Computed values

| Crystal | Space group | System | experiment | Functional | Remark | Calculated band gap [eV] |
|---|---|---|---|---|---|---|
| NbS₄V | P6̄m2 | -1.2% biaxial strain parallel to (0001) | - | HSEsol | - | 0.00 |
| Al₄As₅Ga | R3m | - | - | r2SCANh | - | 2.19 |
| AlGa₃O₆ | R3 | - | Al0.5Ga1.5O3 (alloy, monoclinic beta, C2/m): band gap = 5.15 eV (film, XPS energy loss onset) | GGA-PBE | - | 3.04 |
| AlBrCuI₃ | Cm | at 1 gigapascals | - | GLLB-SC | - | 1.80 |
| 3C-SiC | F-43m | -1.2% uniaxial strain along [001] | unstrained SiC (3C, F-43m): band gap = 2.2 eV (298 K) | GW (G0W0@LDA) | - | 2.11 |
| As₂B₄NP | Pmm2 | at 1.5 gigapascals | - | DFT-LDA | - | 0.00 |
| Mg₃Te₄Zn | P4̄3m | -1% biaxial strain parallel to (111) | - | PBE0@PBE | - | 3.29 |
| O₆Pb₂SnTi | P4/mmm | - | - | GGA-PBEsol | - | 1.80 |
| CsCdBr3 | Pm-3m | on the lattice of CsPbBr3 | unstrained CsCdBr3 (P63/mmc): optical gap = 4.1 eV (experimental value quoted from earlier work) | r²SCAN | - | 0.81 |
| N₈Sc₇Y | P2/m | (001)-plane biaxial strain: -4.5%, cell clamped out of plane | - | GGA-PBEsol | - | 0.00 |
| AgCr₂K₃O₈ | P3̄m1 | - | - | HSE | - | 3.44 |
| spinel MgGa2O4 | Fd-3m | +1.5% biaxial strain in the (001) plane | - | PBE0@PBE | - | 5.88 |
| Cd2MnSeTe2 | Imm2 | -3% biaxial strain in the (001) plane, other dimensions held | - | HSE | - | 1.51 |
| BiBr₉Cs₃Sb | P3m1 | - | - | HSE06@PBE | - | 2.75 |
| GeHfMg₂O₆ | R3 | - | - | mBJ | - | 6.11 |
| Pb₅Se₃Te₂ | C2/m | - | - | r2SCAN0 | - | 1.66 |
| ScAl3N4 | Cm | - | - | B3LYP | - | 5.59 |
| α-NaVO3 | C2/c | -1% biaxial strain in the (001) plane | unstrained NaVO3 (C2/c): band gap = 3.1 eV (powder, 295 K, diffuse reflectance) | r2SCANh | - | 4.38 |
| hexagonal PbPt | - | +1% biaxial strain parallel to (101̄0) | - | GGA-PBEsol | - | 0.00 |
| Mn2OS | P21/m | -2.4% biaxial strain in the (100) plane | - | GGA-PBE | doubtful: so small a gap may close between the k-points | 0.02 |
| cubic perovskite O₃PbSn | - | at 6 gigapascals | O3PbSn (Fd-3m) at ambient pressure: band gap = 2.8 eV (powder, UV-vis diffuse reflectance) | GGA-PBE | doubtful | 1.62 |
| MgS | F-43m | +0.75% uniaxial strain along [111] | - | r²SCAN | - | 4.10 |
| wurtzite ClLi | - | at 3 gigapascals | ClLi (NaCl structure, Fm-3m) at ambient pressure: band gap = 9.3 eV | r²SCAN | - | 6.98 |
| zincblende SZn | - | shear strain of +0.75% between the [001] and [110] directions | unstrained SZn (sphalerite, F-43m): band gap = 3.54 eV (298 K) | r²SCAN | - | 2.71 |
| MnCo3Ni | R3m | - | - | r2SCAN+rVV10 | - | 0.00 |
| Ir₂O₈RuW | Cmmm | -1% biaxial strain parallel to (100) | - | GGA-PBE | - | 0.00 |
| CN₂Ta₃ | Amm2 | - | - | MS2 | - | 0.00 |
| MoS₈VW₂ | Pmm2 | +0.75% biaxial strain parallel to (010) | - | GFN1-xTB (tight binding) | - | 0.00 |
| SnHgSTe | Pmm2 | on the lattice of PbHgSTe | - | HSE | - | 0.00 |
| Na₂O | Pn3̄m | same cell size and shape as Ag₂O | - | PBEsol+D3 | - | 0.79 |
| PbC2O4 | P-1 | -0.5% biaxial strain in the (001) plane | - | vdW-DF-cx | - | 2.69 |
| ClK | - | - | band gap = 8.7 eV | GW (G0W0@PBEsol) | - | 8.04 |